DFT results

monoclinic C10H10Cl4N2Pt (C2/m, No. 12) / DD-PBE0 / calculated electronic band gap: 3.00 eV
monoclinic C5H10N2O6 (P2_1, No. 4), 6 GPa / M06-2X / calculated electronic band gap: 9.55 eV
tetragonal Hf2Ge (I4/mcm, No. 140), (110) plane strained biaxially by -1.6% / r2SCAN meta-GGA / calculated electronic band gap: 0.00 eV [measured: unstrained Hf2Ge (I4/mcm): band gap 0 eV (metallic, no gap)]
monoclinic ReFe (C2/m, No. 12) / MVS / calculated electronic band gap: 0.00 eV
monoclinic Cu2P2O7 (copper pyrophosphate) (P2_1/c, No. 14) / CAM-B3LYP / calculated electronic band gap: 6.84 eV
TaW4MoAs6 (P3m1) / optB88-vdW / calculated electronic band gap: 0.00 eV
hexagonal CaAgAs (P-6m2, No. 187) / HSE06 hybrid DFT / calculated electronic band gap: 0.00 eV
trigonal In2Ga3Al3Sb8 (P3m1, No. 156) / GW (G0W0 from HSE06) / calculated electronic band gap: 0.92 eV
Ga2Al2B3As7 (R3m), +1.5% biaxial strain in the (0001) plane / HSE06 hybrid DFT / calculated electronic band gap: 0.86 eV
Ag3Cd2SbO6 (C2/m) / HSE06 hybrid DFT / calculated electronic band gap: 1.51 eV
cubic VRuFeIn (F-43m, No. 216) / HSE12s (remark: doubtful) / calculated electronic band gap: 1.22 eV
TeO3 (P-421c), at 2 GPa / HSEsol / calculated electronic band gap: 1.78 eV [measured: TeO3 (VF3-type rhombohedral (phase I, beta-TeO3), R-3c) at ambient pressure: band gap 3.25 eV (powder)]
orthorhombic C4H3IN2 (Pnma, No. 62) / HSE06+D3(BJ) (remark: doubtful: the cells may differ in a second way, such as a distortion that only some of them made, so their differences needn't come from the stated change) / calculated electronic band gap: 3.87 eV
monoclinic GeBi4S7 (Cm, No. 8) / r2SCANh / calculated electronic band gap: 1.41 eV
tetragonal Ir4Ru5 (I4/mmm, No. 139) / mBEEF / calculated electronic band gap: 0.00 eV
orthorhombic ZrCrSi4C6 (Pmm2, No. 25), -3% [001] uniaxial strain / r2SCAN-L / calculated electronic band gap: 0.00 eV
YMnPdP2 (I-4m2), on the lattice of YMnNiP2 / SCAN+rVV10 / calculated electronic band gap: 0.00 eV
monoclinic LiNaBi2S4 (P2/m, No. 10) / DSH / calculated electronic band gap: 2.19 eV
rhombohedral MgCd4S3Se2 (R3m, No. 160) / DFT-LDA / calculated electronic band gap: 0.58 eV
cubic ScPtAgAl (F-43m, No. 216), constrained to the ScPtCuAl lattice / r2SCAN meta-GGA / calculated electronic band gap: 0.00 eV
Cu2BiSbS2Cl4 (Amm2) / DFT (PBEsol) / calculated electronic band gap: 0.52 eV
orthorhombic BaIr2Ga5 (Immm, No. 71), shear strain of +1.5% between the [001] and [100] directions / r2SCAN meta-GGA / calculated electronic band gap: 0.00 eV
orthorhombic NiSi (nickel monosilicide) (Pmmm, No. 47) / DFT (PBEsol) / calculated electronic band gap: 0.00 eV [measured: NiSi (Pnma): band gap 0 eV (a metal, no gap)]
AgAlS2 (Fdd2) / DFT (PBEsol) / calculated electronic band gap: 1.83 eV [measured: AgAlS2 (I-42d): band gap 3.13 eV (single crystal, room-temperature gap)]
Pb3SnS2Se2 (Pmm2), +1.5% uniaxial strain along [100], other dimensions held / HSEsol / calculated electronic band gap: 0.35 eV
tetragonal Sn3Ge (I-42d, No. 122) / r2SCAN meta-GGA / calculated electronic band gap: 0.00 eV
monoclinic HfVCo2B6 (C2/m, No. 12) / HSE06 hybrid DFT / calculated electronic band gap: 0.00 eV
tetragonal SrMnP (P4/nmm, No. 129), 1.5 GPa / HSE06 hybrid DFT (remark: doubtful: the cell isn't fully relaxed) / calculated electronic band gap: 0.00 eV
chalcopyrite lithium thioindate (I-42d, No. 122) / OFR2 / calculated electronic band gap: 2.34 eV [measured: LiInS2 (orthorhombic, Pna21): band gap 3.57 eV]
TiNbPb2As2 (P4mm) / HSEsol / calculated electronic band gap: 0.00 eV
orthorhombic HfMoWN3 (Imm2, No. 44), 2.5 GPa / rev-vdW-DF2 / calculated electronic band gap: 0.00 eV
Ba2CaAs2 (Ibam) / AM05 / calculated electronic band gap: 0.57 eV